monoclinic CoSn (C2/m) was studied in DFT (r2SCAN), where its cell volume per atom equals 16.1 A^3/atom.
Within revTPSS, Fe2InSe2 (I4/mmm) is found to have a cell volume per atom of 19.1 A^3/atom.
Within MACE-MPA-0 (machine-learned potential), tetragonal VRhAu (I4mm) is found to have a cell volume per atom of 15.4 A^3/atom.
trigonal CdZn₂BiSb (P3̄m1) (under biaxial strain of -1% in the (0001) plane) was studied in N12, where its cell volume per atom equals 24.4 A^3/atom.
tetragonal Th₂CrSnN₂As₂ (P4̄m2) was studied in DFT (r2SCAN), where its cell volume per atom equals 20.2 A^3/atom.
Within SG4, zinc-blende InSb (under biaxial strain of -1.6% in the (110) plane) is found to have a cell volume per atom of 33.9 A^3/atom. In experiments on unstrained InSb (F-43m), the volume is 33.98 Å³/atom (diffraction).
orthorhombic ordered Ta₁.₅Nb₁.₅W (Imm2) (external pressure of 8 GPa) was studied in DFT-PBEsol, where its cell volume per atom equals 16.4 A^3/atom.
orthorhombic ZnGa₂Po₄ (Aem2) was studied in DFT-PBEsol, where its cell volume per atom equals 32.3 A^3/atom.
Within DFT (r2SCAN), rhombohedral Al₇Sb₅As₂ (R3m) (under biaxial strain of +2% in the (0001) plane) is found to have a cell volume per atom of 28.4 A^3/atom.
orthorhombic Ba₄AgAuO₆ (Cmcm) (external pressure of 5 GPa) was studied in DFT-PBEsol, where its cell volume per atom equals 16.8 A^3/atom. Measurements on Ba4AgAuO6 (Cmcm) at ambient pressure find a volume of 18.22 Å³/atom (diffraction).
Mg5Ag6In (Immm) was studied in r2SCAN+SOC, where its cell volume per atom equals 18.2 A^3/atom.
Within DFT-PBEsol, wurtsalt ZnZrN₂ is found to have a cell volume per atom of 12.1 A^3/atom.